DFT results

LiCsTe in Cmce, #64 by DFT-r2SCAN => net magnetic moment μ 0.0 μB/atom
BeRu3Ti3Ge2 in P-62m, #189 by DFT-r2SCAN => net magnetic moment μ 0.0 μB/atom
SnIrEuGe in Cmc21, #36 by DFT-r2SCAN => net magnetic moment μ 0.0 μB/atom
LiCdAlF6 in P312 by r2SCAN+rVV10 => net magnetic moment μ 0.0 μB/atom
NiNa2F6 in P321, #150 by DFT-HSE06 => net magnetic moment μ 0.0 μB/atom
NpCaF6 in Pmn21, #31 by DFT-r2SCAN (remark: the magnetic order is undecided) => net magnetic moment μ 0.4 μB/atom
CoLi2Cl4 in Cmmm, #65 by DFT-r2SCAN => net magnetic moment μ 0.0 μB/atom [measured: saturation moment per atom 0.34 μB (powder, in a saturating field, 2.5 K, SQUID magnetisation at 70 kOe)]
NiSeO4 in Cmcm by PBE+U => net magnetic moment μ 0.0 μB/atom